YTaAs (I4/mmm), +2.25% biaxial strain in the (001) plane by DFT (r2SCAN) -> mean density of states in a window of roughly ±0.2 eV centred on E$_{F}$ 0.586 states/eV per atom, E$_{strain}$ 16.77 meV per atom, average in-plane stress (tensile positive) 5.510 GPa
NbTa$_{2}$MoB$_{4}$ (No. 38) by hybrid DFT (HSE06) -> mean density of states in a window of roughly ±0.2 eV centred on E$_{F}$ 0.250 states/eV per atom
Ni2InSn (Cmcm) by DFT (r2SCAN) -> mean density of states in a window of roughly ±0.2 eV centred on E$_{F}$ 0.276 states/eV per atom
Co$_{2}$NiGe$_{2}$ (No. 160), under 12 GPa pressure by DFT (r2SCAN) -> mean density of states in a window of roughly ±0.2 eV centred on E$_{F}$ 0.463 states/eV per atom
Zr$_{2}$S$_{2}$SeTe (No. 156), (0001) plane strained biaxially by +1% by r²SCAN+D3(BJ) -> mean density of states in a window of roughly ±0.2 eV centred on E$_{F}$ 0.224 states/eV per atom, E$_{strain}$ 1.677 meV per atom, average in-plane stress (tensile positive) 1.199 GPa
Hf$_{4}$CN$_{3}$ (No. 65), constrained to the Ti$_{4}$CN$_{3}$ lattice by AM05 -> mean density of states in a window of roughly ±0.2 eV centred on E$_{F}$ 0.220 states/eV per atom
γ-TiAl, uniaxial [001] strain of -2% by DFT (r2SCAN) -> mean density of states in a window of roughly ±0.2 eV centred on E$_{F}$ 0.807 states/eV per atom, average v$_{F}$ 4.046 10⁵ m/s, E$_{strain}$ 2.506 meV per atom, uniaxial stress (tension positive) -2.438 GPa
Pt$_{3}$TeSe$_{5}$ (No. 156) by rVV10 -> mean density of states in a window of roughly ±0.2 eV centred on E$_{F}$ 0.332 states/eV per atom, Voigt–Reuss–Hill shear modulus 30.14 GPa, isotropic Young's modulus in the Voigt–Reuss–Hill (VRH) scheme 76.53 GPa, elastic stiffness c11 153.3 GPa, elastic stiffness c12 51.96 GPa, elastic stiffness c13 35.91 GPa
SrNi$_{2}$P$_{2}$ (No. 139) by DFT (LDA) (remark: doubtful: it relaxed to a cell whose proportions differ from the given one's by over 8%) -> mean density of states in a window of roughly ±0.2 eV centred on E$_{F}$ 0.614 states/eV per atom
SnSeTe (No. 164) by DFT (LDA) -> mean density of states in a window of roughly ±0.2 eV centred on E$_{F}$ 0.542 states/eV per atom
SnPb$_{3}$C$_{2}$Ge$_{2}$ (No. 25), (001) plane strained biaxially by +0.8% by DFT (r2SCAN) -> mean density of states in a window of roughly ±0.2 eV centred on E$_{F}$ 0.260 states/eV per atom, E$_{strain}$ 0.972 meV per atom, average in-plane stress (tensile positive) 0.752 GPa
Co$_{4}$FeRu$_{3}$ (No. 229) by DFT (LDA) -> mean density of states in a window of roughly ±0.2 eV centred on E$_{F}$ 2.134 states/eV per atom, near-E$_{F}$ spin polarization -29.98 %, maximum atom-resolved spin moment 2.287 Bohr magnetons
VTiB$_{2}$ (No. 38), under 10 GPa pressure by DFT-PBEsol -> mean density of states in a window of roughly ±0.2 eV centred on E$_{F}$ 0.443 states/eV per atom, average v$_{F}$ 3.846 10⁵ m/s
3R-TaS$_{2}$, (0001) plane strained biaxially by -2% by rVV10 -> mean density of states in a window of roughly ±0.2 eV centred on E$_{F}$ 0.775 states/eV per atom, average v$_{F}$ 2.607 10⁵ m/s, E$_{strain}$ 12.95 meV per atom, average in-plane stress (tensile positive) -5.371 GPa
HfInTe$_{2}$ (No. 166) by DFT (r2SCAN) -> mean density of states in a window of roughly ±0.2 eV centred on E$_{F}$ 0.506 states/eV per atom, average v$_{F}$ 5.350 10⁵ m/s, unscreened plasma energy averaged over polarisation directions 3.688 eV, intraband plasma frequency ω$_{p}$ (E ∥ ab) 4.356 eV, Drude ħω_p (c-axis component) 1.687 eV, directionally averaged resistivity–mean free path product 22.44 10⁻¹⁶ Ω m²
Y3AgAl3Ge2 (P-62m) by HSE03 -> mean density of states in a window of roughly ±0.2 eV centred on E$_{F}$ 0.380 states/eV per atom
InSnSb (No. 156), uniaxial [0001] strain of -0.75% by DFT (LDA) -> mean density of states in a window of roughly ±0.2 eV centred on E$_{F}$ 0.405 states/eV per atom, E$_{strain}$ 0.069 meV per atom, uniaxial stress (tension positive) -0.295 GPa
Ag3Si2 (R-3m) by hybrid DFT (HSE06) -> mean density of states in a window of roughly ±0.2 eV centred on E$_{F}$ 0.251 states/eV per atom
Hf$_{4}$AsN$_{2}$S (No. 187) by optB88-vdW -> mean density of states in a window of roughly ±0.2 eV centred on E$_{F}$ 0.375 states/eV per atom
Ta$_{5}$Sn (No. 65) by rVV10 -> mean density of states in a window of roughly ±0.2 eV centred on E$_{F}$ 0.736 states/eV per atom
CaCu$_{2}$Ge$_{2}$ (No. 139) by HISS -> mean density of states in a window of roughly ±0.2 eV centred on E$_{F}$ 0.244 states/eV per atom
Mg$_{3}$Au$_{2}$Ag (No. 123), constrained to the Mg$_{3}$Ir$_{2}$Ag lattice by AM05 -> mean density of states in a window of roughly ±0.2 eV centred on E$_{F}$ 0.250 states/eV per atom
Ti$_{5}$W (No. 123) by hybrid DFT (HSE06) -> mean density of states in a window of roughly ±0.2 eV centred on E$_{F}$ 1.276 states/eV per atom
BaMn$_{2}$Sb$_{2}$ (No. 139) by vdW-DF-C09 (remark: not the ground state) -> mean density of states in a window of roughly ±0.2 eV centred on E$_{F}$ 0.853 states/eV per atom, near-E$_{F}$ spin polarization -40.42 %, maximum atom-resolved spin moment 3.417 Bohr magnetons; vs observed: ordered moment = 3.83 μB (for Mn, at 6 K, by neutron diffraction, on a single crystal)